With DFT (PBEsol), we obtain for monoclinic AlGa3N4 (No. 8) (uniaxial [001] strain of -3%) a volume of 11.0 Å^3/atom.
Calculations on monoclinic GeSi3C3Sn (No. 8) with DFT (r2SCAN) yield a volume of 14.0 Å^3/atom.
Calculations on A15 GaMo3 (No. 223) (+2.4% biaxial strain parallel to (110), zero out-of-plane strain) with DFT (PBEsol) yield a calculated VBM–CBM gap of 0.00 eV. In the lab, unstrained GaMo3 (Pm-3n) shows a band gap of 0 eV (a metal, no gap).
With GLLB-SC, we obtain for tetragonal InCuCs2Br6 (No. 139) a calculated min. direct gap of 2.146 eV.
With DFT-LDA, we obtain for cubic PdRu (No. 221) a mean density of states in a window of roughly ±0.2 eV centred on EF of 1.103 states/eV per atom and a mean Fermi speed of 4.750 10⁵ m/s.
With DFT (PBEsol), we obtain for orthorhombic Ti3SiO8 (No. 65) a ΔHf of -3.02 eV per atom.
With WC, we obtain for rhombohedral PbSi3CGe3 (No. 160) a mean density of states in a window of roughly ±0.2 eV centred on EF of 0.209 states/eV per atom.
With PBE+D3(BJ), we obtain for orthorhombic MoW3S6Se2 (No. 44) (ε_biax = -2% in the (010) plane) a volume of 17.4 Å^3/atom.
Calculations on GaAlAsSb (P3m1) with DFT (PBEsol) yield an a of 4.174 Å, a c-axis lattice parameter of 6.887 Å, a density of 4.689 g/cm³ and a mean nearest-neighbour distance of 2.521 Å.
With DFT (PBEsol), we obtain for tetragonal V2CP (No. 123) a volume of 11.1 Å^3/atom.
With DFT (PBEsol), we obtain for HfZr3C4 (Pm-3m) a volume of 12.6 Å^3/atom.
Calculations on cubic ZnLa (No. 221) with DFT-LDA yield a mean density of states in a window of roughly ±0.2 eV centred on EF of 0.966 states/eV per atom, a mean Fermi speed of 4.699 10⁵ m/s, a G_VRH of 27.39 GPa, a Young's modulus E in the Hill approximation of 71.17 GPa, an elastic tensor component C11 of 78.75 GPa and an elastic tensor component C12 of 49.34 GPa.
Calculations on PdNiSi4 (R-3m) (at 2.5 GPa) with PET-MAD-S 1.6 (machine-learned potential) yield a volume of 14.3 Å^3/atom.
Calculations on trigonal Cd3SSeTe (No. 156) with DFT (PBE) (remark: doubtful: the gap is so narrow that the bands may be crossed or inverted) yield a calculated min. direct gap of 0.027 eV.
With DFT (PBEsol), we obtain for orthorhombic VNb2Ti3N6 (No. 38) (remark: doubtful: it includes the strain energy of another functional's geometry) a ΔHf of -1.77 eV per atom.
With DFT (PBE), we obtain for monoclinic Mn2YO4 (No. 15) (ε_biax = +1% in the (001) plane) (remark: not the ground state) an electron band mass of 1.13 m₀.